Calculated properties

| Compound | Symmetry | System | Theory | Result | measured |
|---|---|---|---|---|---|
| SrSbS₂I(010) | P2₁/m | 13.1 Å thick film | HSE06 | calculated Eg^dir 2.743 eV | - |
| In6P5As | C2 | (100) surface, 6.3 Å film | HISS | calculated Eg^dir 1.345 eV | - |
| TlCuS | P4/nmm | nanosheet, 1-layer | HSE06 | calculated Eg^dir 1.618 eV | - |
| BaMgAsH(112̄0) | P3m1 | 6.8 Å thick film | TASK | calculated Eg^dir 2.963 eV | - |
| SrSnS₃(112̄0) | R3̄ | 6.8 Å thick film | HSEsol | calculated Eg^dir 2.143 eV | - |
| InAlO3 | R3c | - | HISS | calculated Eg^dir 5.255 eV | - |
| In2Ga2BAs5 | Cm | (010) surface, 7.9 Å film | r2SCAN | calculated Eg^dir 1.072 eV | - |
| Cs₂TeI₄ | I4/mmm | - | r2SCAN+D3(BJ)-ATM | calculated Eg^dir 1.821 eV | - |
| Li₂PbO₃ | C2/c | - | HSEsol | calculated Eg^dir 2.524 eV | - |
| ZnSiO₃(010) | Pnc2 | 3.6 Å thick film | GW (G0W0@PBEsol) | calculated Eg^dir 5.368 eV | - |
| GaSiO₃(101̄0) | P3̄1m | 8.1 Å thick film | HSEsol | calculated Eg^dir 4.496 eV | - |
| KLaS₂(112̄0) | R3̄m | 8.5 Å thick film | r2SCAN | calculated Eg^dir 2.960 eV | - |
| AgCl | P42/mnm | - | HSE12 | calculated Eg^dir 3.064 eV | AgCl (Fm-3m): smallest direct gap = 5.1 eV (roughly, at an unstated temperature, from the absorption edge) |
| Sr₂LuBiO₆(010) | P2₁/c | 8.9 Å thick film | HSE12s+SOC | calculated Eg^dir 2.591 eV | - |
| Cs₄Cl₃Br(100) | I4/mmm | 3.5 Å thick film | PBEsol | calculated Eg^dir 4.262 eV | - |
| CsLiMgS₂ | I4̄m2 | - | HSEsol | calculated Eg^dir 4.372 eV; hole effective mass (harmonic mean over directions) 1.490 m0 | - |
| Ca₂NF(001) | Fd3̄m | 9.9 Å thick film | HSE06 | calculated Eg^dir 2.109 eV | - |
| TiBr2 | C2/m | - | r2SCAN+rVV10+SOC | calculated Eg^dir 0.300 eV | - |
| Pb2CdSeTe2 | C2/m | (110) surface, 8.3 Å film | HSE06 | calculated Eg^dir 1.929 eV | - |
| Ba₂CaIn₂Sb₄(010) | C2/m | 5.1 Å thick film | HSE06 | calculated Eg^dir 0.385 eV | - |
| LuTaO₄(001) | C2/m | 13.4 Å thick film | HSEsol+SOC | calculated Eg^dir 5.508 eV | - |
| W₃MoS₈ | Pm | - | HSEsol | calculated Eg^dir 1.920 eV | Mo0.25W0.75S2 (alloy, P63/mmc): band gap = 2.27 eV (1 layer, 300 K, scanning tunnelling spectroscopy) |
| AgInSe2 | Pna21 | - | HISS | calculated Eg^dir 1.471 eV | AgInSe2 (chalcopyrite, I-42d): band gap = 1.2 eV (direct) |
| In4GaAs2Sb3 | Imm2 | (100) surface, 8.9 Å film | LDA | calculated Eg^dir 0.580 eV | - |